Task: estimate the MACE-MPA-0+D3(BJ) (machine-learned potential) result for LaGa2Cu3O6 (#12).
Answer: cell volume per atom 13.1 A^3/atom

Task: estimate the DFT-LDA result for K2PI5 (#107).
Answer: cell volume per atom 38.6 A^3/atom

Q: What does vdW-DF2 give for ZrHfTiO (#71)?
A: The cell volume per atom is 17.0 A^3/atom.

Q: What does rVV10 give for ZrTiS4Br4 (C2)?
A: The bulk modulus B_0 is 24 GPa.

Q: What does r2SCAN meta-GGA give for cesium hexafluorozirconate (Cs2ZrF6) (#164)?
A: The cell volume per atom is 19.6 A^3/atom.
As measured, Cs2ZrF6 (P-3m1) has a volume of 19.81 Å³/atom (diffraction).

Task: estimate the r2SCAN meta-GGA result for MgZn4Se3Te2 (#8) (-2% biaxial strain in the (001) plane) (remark: without LO-TO splitting).
Answer: highest optical phonon frequency at Γ 302 cm-1

Q: What does r2SCAN meta-GGA give for Ca3Ag2Zn2P4 (#164)?
A: The lowest zone-center optical phonon frequency (negative if imaginary) is 57.16 cm-1.

Task: estimate the HSE06 hybrid DFT result for LiCu3TiTe4 (#215) (+4.5% biaxial strain in the (111) plane, other dimensions held).
Answer: calculated E_g (direct) 2.073 eV, E_strained − E_unstrained 23.82 meV per atom and avg. in-plane stress (+ = tension) 3.001 GPa

Q: What does r2SCAN meta-GGA give for MgZnSiO4 (#74)?
A: The electron effective mass m* is 0.35 m₀.

Task: estimate the DFT-LDA result for magnesium peroxide (MgO2) (#63).
Answer: cell volume per atom 9.8 A^3/atom

Task: estimate the HSE06 hybrid DFT result for CsBiN (C2/m) (remark: doubtful: it relaxed to a cell whose proportions differ from the given one's by over 8%).
Answer: cell volume per atom 42.0 A^3/atom

Q: What does r²SCAN-L give for delafossite CuInO2 (R-3m) (-0.5% uniaxial strain along [0001])?
A: The E_strained − E_unstrained is 0.390 meV per atom and the stress along the uniaxial loading direction (positive for tension) is -1.170 GPa.

Q: What does HSEsol give for CaYCuGa (#216)?
A: The calculated VBM–CBM gap is 0.00 eV.

Task: estimate the r2SCAN meta-GGA result for Ir2CuZn5 (I4/mmm).
Answer: resistivity ρ at 300 K 16.1 μΩ-cm

Q: What does SevenNet-0+D3(BJ) (machine-learned potential) give for Bi2Te2Se (#12)?
A: The cell volume per atom is 31.7 A^3/atom.

Task: estimate the r2SCAN meta-GGA result for Ga4N3As (#156).
Answer: cell volume per atom 13.8 A^3/atom

Q: What does DFT (PBEsol) give for La6N4SO (#12)?
A: The lowest zone-center optical phonon frequency (negative if imaginary) is 60.77 cm-1.

Q: What does DFT (PBEsol) give for Ta3Ru (#123)?
A: The (ρλ)_ab is 10.63 10⁻¹⁶ Ω m² and the ρ_0 × λ (∥ c) is 17.57 10⁻¹⁶ Ω m².

Q: What does DFT (PBEsol) give for TiCoSi (#186)?
A: The bulk modulus B_0 is 183 GPa.

Task: estimate the DFT (PBEsol) result for silver aluminum selenide (AgAlSe2) (#84).
Answer: ΔE_f -0.50 eV/atom

Task: estimate the HSE06 hybrid DFT result for ordered CdS0.6Te0.4 (#119) (-1.5% uniaxial strain along [001]).
Answer: calculated VBM–CBM gap 1.38 eV
In experiments on CdS0.6Te0.4 (alloy), the optical gap is 1.54 eV (film, direct allowed transition, Tauc plot).

Task: estimate the PET-MAD-S 1.6 (machine-learned potential) result for CsLi2P (#166).
Answer: lowest zone-center optical phonon frequency (negative if imaginary) 47.86 cm-1, mean phonon thermal conductivity κ_ph at a temperature of 300 K 2.750 W/(m K), 300 K lattice thermal conductivity (LTC) transverse to the c axis 3.652 W/(m K), c-axis lattice thermal conductivity at 300 K 0.947 W/(m K) and orientation-averaged phonon thermal conductivity at 300 K for isotopically pure material 2.853 W/(m K)

Q: What does DFT (PBEsol) give for BaCaTiSnO6 (#216) (remark: doubtful)?
A: The orientationally averaged effective hole mass (harmonic average) is 1.096 m₀.

Q: What does GFN1-xTB (tight binding) give for PbGe8C (#160)?
A: The density of states N(E) averaged over approximately E_F ± 0.2 eV is 0.194 states/eV per atom.

Q: What does DFT (PBEsol) give for Ta2Ni2Ga (#65)?
A: The ΔE_f is -0.31 eV/atom.

Task: estimate the BLYP result for 3R beta-CuCNS (#160) (+2% uniaxial strain along [11-20]).
Answer: E_strained − E_unstrained 0.744 meV per atom and stress along the uniaxial loading direction (positive for tension) 0.624 GPa

Task: estimate the r2SCAN meta-GGA result for ScPt5Si (#123).
Answer: resistivity ρ at 300 K 9.8 μΩ-cm

Q: What does HSE06 hybrid DFT give for SrZnP (#12) (on the lattice of CaZnP)?
A: The mean NN distance is 2.596 angstrom and the mean distance d_avg of the 9 nearest atoms from the Sr site is 3.073 angstrom.

Task: estimate the PBEsol+DMFT result for CrSnGe (#107).
Answer: maximum long-time d-shell magnetic moment in the paramagnetic phase 0.529 μB, max. instantaneous d moment 2.081 μB and quasiparticle mass enhancement 1/Z 1.509

Task: estimate the HISS result for MnGaSn (#107) (+0.5% biaxial strain in the (001) plane).
Answer: density of states N(E) averaged over approximately E_F ± 0.4 eV 0.362 states/eV per atom and max. atomic spin moment m_s 4.589 μB

Task: estimate the DFT (PBEsol) result for YCo2Zn (#160).
Answer: lowest zone-center optical phonon frequency (negative if imaginary) 115.1 cm-1

Task: estimate the HSE06 hybrid DFT result for scandium dioxide (ScO2) (#12) (-1.5% uniaxial strain along [100]).
Answer: lowest zone-center optical phonon frequency (negative if imaginary) 199.5 cm-1